DFT results

Calculations on Hg3Zn3STe5 (P3m1) with revPBE yield a mean atomic volume of 33.1 Å3/atom. Calculations on K2NiF4-type Sr₂MoO₄ (constrained to the Sr₂SnO₄ lattice) with LDA yield an average DOS within approximately ±0.2 eV of the Fermi level of 0.475 states/eV per atom, a spin polarization near the Fermi level of 3.03 % and a maximum local spin moment of 0.652 μ_B. Calculations on Al₄Se₃S (#156) ((0001) plane strained biaxially by -0.8%) with PBE+D3(BJ) yield a lattice parameter along the a axis of 3.654 angstrom, a c-axis length of 16.19 angstrom, a mass density of 3.342 g/cm^3, a nearest-neighbor distance averaged over all atoms of 2.409 angstrom, a minimum distance from Se to its nearest neighbors of 2.431 angstrom and a longest Se bond length in the first coordination shell of 2.432 angstrom. Calculations on hieratite (K₂SiF₆) (+0.8% uniaxial deformation along [001]) with PBE+D3 yield a strain energy per atom of -0.139 meV/atom and a uniaxial tensile stress (negative in compression) of 0.179 GPa. With PBE, we obtain for A15 Nb₃Ga a mean atomic volume of 17.4 Å3/atom. Measurements on it find a volume of 17.21 Å³/atom (diffraction). Calculations on ZnCr₂O₂Se₂ (#8) (opposite spins on successive (010) layers) with PBEsol yield a maximum local spin moment of 2.270 μ_B and an energy relative to the FM-initialized state of 1.79 meV per Cr atom. Calculations on hexagonal close-packed Mg with PBEsol (remark: without LO-TO splitting) yield a top zone-centre optical mode of 262 cm^-1. Experiment gives it a highest zone-centre phonon of 7.23 THz (hcp, 290 K, Γ3+ mode, from force-constant fit to measured phonon data). With PBEsol, we obtain for YScAlN₃ (#44) ((010) plane strained biaxially by -2%) a mean atomic volume of 11.2 Å3/atom. Calculations on C15 CaRh₂ (at a pressure of 7.5 GPa) with PBE (remark: without LO-TO splitting) yield a top zone-centre optical mode of 286 cm^-1. With PBE, we obtain for wurtzite GaN ((112̄0) plane strained biaxially by +3.6%) a mean atomic volume of 12.8 Å3/atom. As measured, unstrained GaN (P63mc) has a volume of 11.52 Å³/atom (diffraction). Calculations on a 2D slab of SnGePCl (in-plane strain: +1.5%, biaxial) with PBE (remark: doubtful: the k-points may have missed a band edge, or a crossing of bands) yield an average electron effective mass of 0.54 m_0. With MS2, we obtain for L10 PtZn an E_f of -0.57 eV atom⁻¹. Calculations on MgCd3Zn3Se7 (R3m) (+1.5% biaxial strain in the (0001) plane) with PBEsol yield a (0001) out-of-plane strain of -1.155 %. With PET-OMat-S (machine-learned potential), we obtain for RuMoN₂ (#187) a lowest optical phonon frequency at Γ (imaginary shown as negative) of -207.5 cm^-1. With MACE-MPA-0+D3(BJ) (machine-learned potential), we obtain for CdPbO₂ (#99) (remark: without LO-TO splitting) a top zone-centre optical mode of 453 cm^-1. With r2SCAN, we obtain for Cd2SSe (I212121) (+2% biaxial strain in the (001) plane) a theoretical Eg^dir of 1.124 eV. Calculations on SrAgSeCl (#129) with PET-MAD-S 1.6 (machine-learned potential) yield an elastic modulus C44 of 18.65 GPa, a polycrystalline Poisson's ratio ν (Hill average) of 0.302, a longitudinal sound speed in the polycrystalline material of 3.578 km/s, a transverse sound velocity vt of the polycrystalline aggregate of 1.904 km/s and a Debye temperature from elastic constants of 218.1 K. Calculations on CaFeNbO₅ (#9) with PBE+U yield an E_f of -2.76 eV atom⁻¹. With PBE, we obtain for Mg₃Zn₅O₈ (#156) (+3% uniaxial deformation along [11̄00]) a mean atomic volume of 12.4 Å3/atom. With PBE, we obtain for CsKO (F-43m) (-0.8% biaxial strain in the (111) plane) a strain energy per atom of -0.447 meV/atom and a mean in-plane stress σ∥ (positive = tensile) of 0.293 GPa. With PBE, we obtain for CdMn₃Te₄ (#160) a mean atomic volume of 33.3 Å3/atom. Calculations on Hg2ZnTe3 (C2) (-2% biaxial strain in the (100) plane) with PBE0@PBE yield a theoretical Eg^dir of 1.611 eV. Calculations on Fe₃SSe₂ (#164) with WC (remark: doubtful: it includes the strain energy of another functional's geometry) yield an E − E(P6̄m2 ordering) of -6.958 meV/atom. Calculations on SiGe (#44) (+1.6% uniaxial deformation along [100]) with GFN1-xTB (tight binding) yield a strain energy per atom of 1.897 meV/atom and a uniaxial tensile stress (negative in compression) of 1.614 GPa.